ferroelectric NaNO2 | revPBE+D3 | bulk modulus 26 GPa; vs experimental value: bulk modulus = 21.9 GPa (single crystal, diamond-anvil single-crystal XRD)
tetragonal ZrGeO4 (No. 88) | MS2 | unit-cell edge length a 4.870 Å | lattice parameter c 10.585 Å; vs experimental value: a = 4.87, c = 10.57 Å (scheelite type)
orthorhombic Sn2ZnNa2S6 (No. 43) | HSE06 hybrid DFT | volume 26.1 Å³ per atom; vs experimental value: volume = 25.28 Å³/atom (293 K, diffraction)
orthorhombic perovskite GaLaO3 | HSE06+D3 | unit-cell edge length a 5.448 Å | lattice parameter b 7.701 Å | lattice parameter c 5.469 Å; vs experimental value: a = 3.89 Å (perovskite, on the paper's own axes)
red bronze KMo3O9 (C2/m), on the r2SCAN structure | G0W0@HSE06 | calculated smallest direct gap 1.62 eV
cubic V4GaS8 | B3LYP | calculated smallest direct gap 1.71 eV; vs experimental value: band gap = 0.26 eV (cubic lacunar spinel, single crystal, 300 K, infrared reflectivity)
trigonal Rb3Sb2Br9 (No. 164) | vdW-DF3-opt2 | E_f -1.15 eV per atom
orthorhombic Ho2Ba3P4S16 (No. 60) | r²SCAN+D4 | unit-cell edge length a 19.125 Å | lattice parameter b 10.257 Å | lattice parameter c 12.601 Å; vs experimental value: a = 19.088, b = 10.248, c = 12.565 Å (293 K, diffraction, on the paper's own axes)
tetragonal Ga3Co (No. 136) | DFT-LDA | E_f -0.32 eV per atom; vs experimental value: formation enthalpy = -117.6 kJ/mol, or -0.3047 eV/atom (powder, 298 K, direct synthesis calorimetry)
AuCd-type PtMo | DFT (PBEsol) | E_f -0.36 eV per atom
palmierite-type V2Ba3O8 | PBE+U | E_f -3.03 eV per atom
c-Zr3N4 (I-43d) | r²SCAN+D4 | volume 11.0 Å³ per atom; vs experimental value: volume = 10.94 Å³/atom (diffraction)
monoclinic Pb2Nb2O15Se4 (No. 15) | rVV10 | unit-cell edge length a 26.978 Å | lattice parameter b 7.057 Å | lattice parameter c 7.745 Å | beta 93.94 degrees
cubic BiPdGd (No. 216) | revPBE | elastic constant C33 112 GPa | elastic constant C44 33.5 GPa | elastic constant C66 33.5 GPa
CdCl2-type NiI2 (No. 166) | HSE06+D3 | static dielectric constant 7.3; vs experimental value: static permittivity = 6.2 (along c, infrared reflectivity)
celestine (SrSO4) (No. 62), structure from r2SCAN relaxation | r²SCAN with independent particles and HSE06's gap, at long wavelengths | refr. index 1.65 | Δn 0.0197; vs experimental value: refractive index = 1.622 (celestine), size of the birefringence = 0.009 (celestine, at 589 nm, gamma minus alpha)
211 MAX phase AlCr2C | rev-vdW-DF2 (remark: in its own antiferromagnetic order) | net spin moment 0.00 μB per atom
Ba2ZrS4 (I4/mmm) | RPBE | volume 29.1 Å³ per atom
CTGS (TaGa3Ca3Si2O14) | HSE06 hybrid DFT | high-frequency dielectric constant 3.13
rock-salt SrTe (Fm-3m) | vdW-DF-cx | volume 36.4 Å³ per atom
orthorhombic GaDy4SbS9 (No. 41) | r²SCANh (remark: 4f levels left out) | calculated E_gap 3.19 eV; vs experimental value: band gap = 2.58 eV (orthorhombic)
rocksalt VN | SCAN | E_f -1.24 eV per atom; vs experimental value: formation enthalpy = -217.3 kJ/mol (B1)
L12 Rh3Sc | r²SCAN0 | volume 14.5 Å³ per atom; vs experimental value: volume = 14.81 Å³/atom (diffraction)
Mo (Im-3m) | DFT-LDA | longitudinal acoustic velocity (v_L) 6.64 km/s | shear-wave speed 3.49 km/s | Debye temperature 469 K; vs experimental value: longitudinal speed of sound = 6.3 km/s, transverse speed of sound = 3505 m/s (293 K), Debye temperature = 450 K (compiled low-temperature limit)
ZrSe3 (P21/m) | r²SCANh | calculated smallest direct gap 1.53 eV
SnCs2I6 double perovskite | PBE0 | calculated smallest direct gap 1.84 eV
3R-CrCuO2 | r²SCAN0 | unit-cell edge length a 2.966 Å | lattice parameter c 16.996 Å; vs experimental value: a = 2.948, c = 17.033 Å (mcconnellite)
ordered chalcopyrite SnZnP2 | PBE0 (remark: without LO-TO splitting) | ω_max(Γ) 364 cm⁻¹
dolomite (CaMgC2O6) | HSE06+D3 | elastic constant C33 119 GPa | elastic constant C44 44.2 GPa | elastic constant C66 72.3 GPa; vs experimental value: C33 = 115 GPa (Brillouin scattering), C44 = 40.5 GPa (Brillouin scattering)
wolframite-type MgWO4 (P2/c) | HSE06+D3 | unit-cell edge length a 4.649 Å | lattice parameter b 5.632 Å | lattice parameter c 4.887 Å | beta 90.54 degrees; vs experimental value: a = 4.686, b = 5.674, c = 4.927 Å (powder XRD, on the paper's own axes)
AlI3 (P21/c) | r²SCAN-L | E_f -0.74 eV per atom; vs experimental value: formation enthalpy = -315 kJ/mol (298 K)
GaMo4S8 (F-43m) | r²SCAN-L | unit-cell edge length a 9.803 Å; vs experimental value: a = 9.74 Å (diffraction)